Calculated properties

Crystal & Space group & System & Theory & Remark & Result & experimental value \\
\hline
MgHgF4 & P4/mmm & - & DFT-PBEsol & - & median energy of optical excitations 10.01 eV & - \\
Ga₂SnTe₄ & C2/m & - & DFT (r2SCAN) & doubtful: this method may have relaxed the cell to another structure than the given one & atomic volume 33.7 Å³/atom & - \\
Be2CuAlTe4 & I-42m & - & DFT-PBEsol & - & min. optical phonon freq. at Γ (imag. as negative) 74.84 cm^-1; mean electronic dielectric constant ε∞ 8.671; isotropically averaged refractive index n(λ → ∞) 2.945; ne − no 0.008 & - \\
ZrZnSb₂ & Amm2 & - & DFT (r2SCAN) & doubtful & mean carrier speed at the Fermi energy 5.563 10⁵ m/s & - \\
NbTaMo₄ & Cmmm & - & DFT-PBEsol & - & incompressibility 254 GPa & - \\
CdI2-type GeI₂ & P-3m1 & +0.75% (0001) biaxial strain & mBJ & - & calculated Eg (direct) 2.450 eV & unstrained GeI2 (P-3m1): band gap = 2.59 eV (optical measurement) \\
2H-YCuO₂ & P6₃/mmc & +0.5% (0001) biaxial strain & DD-PBE0 & - & calculated Eg (direct) 4.472 eV & - \\
In₄BAs₂PSb₂ & Cm & - & mBEEF & doubtful: it includes the strain energy of another functional's geometry & formation energy per atom -0.09 eV/atom & - \\
ZrNiCdAl & P-6m2 & - & DFT-PBEsol & - & average DOS within approximately ±0.2 eV of the Fermi level 0.430 states/eV per atom; arithmetic mean of the Voigt and Reuss shear moduli 58.22 GPa; VRH Young's modulus 151.1 GPa; c11 197.8 GPa; c12 97.98 GPa; c13 77.53 GPa & - \\
CaSnN₂ & I-42d & - & hybrid DFT (HSE06) & - & min. optical phonon freq. at Γ (imag. as negative) 157.0 cm^-1 & - \\
Ta7Ir & I4/mmm & - & hybrid DFT (HSE06) & - & average DOS within approximately ±0.2 eV of the Fermi level 0.579 states/eV per atom; arithmetic mean of the Voigt and Reuss shear moduli 89.03 GPa; VRH Young's modulus 236.4 GPa; c11 340.9 GPa; c12 176.7 GPa; c13 175.6 GPa & - \\
PdCu₂ & P-3m1 & - & revTPSS & - & calculated E_gap 0.00 eV & - \\